Computed values

1. intermetallic Pt4Rh2NiAl7 [C2/m]: PET-OMat-S (machine-learned potential) isotropic shear modulus μ (Hill approximation) 40.96 GPa, E_Hill 113.6 GPa, ν (Hill average) 0.386, polycrystalline longitudinal elastic wave velocity v_l 4.617 km s⁻¹, v_t (polycrystal) 1.987 km s⁻¹, Debye temperature from elastic constants 276.6 K
2. Na2CuSbS4 [Amm2], +1.5% biaxial strain in the (001) plane: PBEsol (remark: doubtful) near-Fermi-level density of states (DOS, window half-width ≈ 0.2 eV) 0.675 states/eV per atom, ΔE vs. the undeformed cell 0.987 meV per atom
3. LaNiGa3 [I4mm], -0.75% uniaxial strain along [001]: r2SCAN volume 18.6 Å^3/atom
4. intermetallic La4NiAg2Ga [R-3m]: PBEsol ΔE_f -0.30 eV atom⁻¹
5. tantalum nitride TaN [P63/mmc]: r2SCAN volume 10.8 Å^3/atom; vs expt.: TaN (P6/mmm): volume = 11.28 Å³/atom (diffraction)
6. Tl2MoBr5I [I4mm]: SevenNet-l3i5 (machine-learned potential) ΔE_f -0.76 eV atom⁻¹
7. RbSbH6 [Pmmm], at 2.5 GPa: rVV10 near-Fermi-level density of states (DOS, window half-width ≈ 0.2 eV) 0.117 states/eV per atom
8. molybdenum vanadium platinum sulfide MoVPt2S8 [P2]: HSE06 (remark: doubtful) magnetic moment 0.08 μ_B/atom
9. Mg4Hg3S6Se [R3m]: r2SCAN ΔE_f -1.00 eV atom⁻¹
10. Ni6Ag2SnPb11 [Pm]: r²SCAN+rVV10 calculated band gap E_g 0.00 eV
11. intermetallic Hf4Pt3Au [Pm]: r²SCAN+rVV10 near-Fermi-level density of states (DOS, window half-width ≈ 0.2 eV) 0.450 states/eV per atom
12. Sn7Ge5Si2 [Cm]: PBEsol near-Fermi-level density of states (DOS, window half-width ≈ 0.4 eV) 0.084 states/eV per atom
13. CrMnPd6 [P4/mmm]: PET-OMat-S (machine-learned potential) bulk elastic modulus 128 GPa
14. intermetallic Ta5Pd2 [I4/mmm], under uniaxial strain of +3.6% in the [100] direction: SCAN near-Fermi-level density of states (DOS, window half-width ≈ 0.2 eV) 0.853 states/eV per atom
15. thallium barium lead telluride Tl2BaPb2Te4 [C2/m]: HSE06 calculated band gap E_g 0.85 eV
16. intermetallic BaAg2ZnPb [Imm2]: r²SCAN+SOC ΔE_f -0.28 eV atom⁻¹
17. rubidium lithium yttrium chloride RbLi2YCl6 [R-3], in the RbLi2BiCl6 lattice: PBEsol mean nearest-neighbour distance 2.635 Å, ⟨d_NN⟩ (Y site, 6-fold coordination) 2.625 Å
18. Pb3ZrTiRuO9 [Amm2], +2.4% (100) biaxial strain: PBEsol (remark: doubtful: the k-mesh, or the interpolation on it, may be too coarse) magnetic moment 0.06 μ_B/atom
19. C10H4N2S2 [P21/c], ε_biax = +3% in the (010) plane, all other strains zero: r²SCAN+rVV10 calculated E_g^dir 2.091 eV
20. cobalt palladium platinum germanide CoPd2PtGe8 [C2]: PBEsol near-Fermi-level density of states (DOS, window half-width ≈ 0.4 eV) 0.335 states/eV per atom
21. francium sodium lithium selenide Fr2NaLiSe2 [P-4m2]: r2SCAN ΔE_f -1.29 eV atom⁻¹
22. C2HCl5 [Pnma], under uniaxial strain of +1.6% in the [001] direction: rVV10 calculated band gap E_g 4.16 eV
23. EuCuSF [P4/nmm]: PBEsol volume 15.6 Å^3/atom; vs expt.: volume = 16.85 Å³/atom (diffraction)
24. HfSi2O6 [C222], in the GeSi2O6 lattice: r2SCAN mean nearest-neighbour distance 1.617 Å, ⟨d_NN⟩ (Hf site, 4-fold coordination) 1.906 Å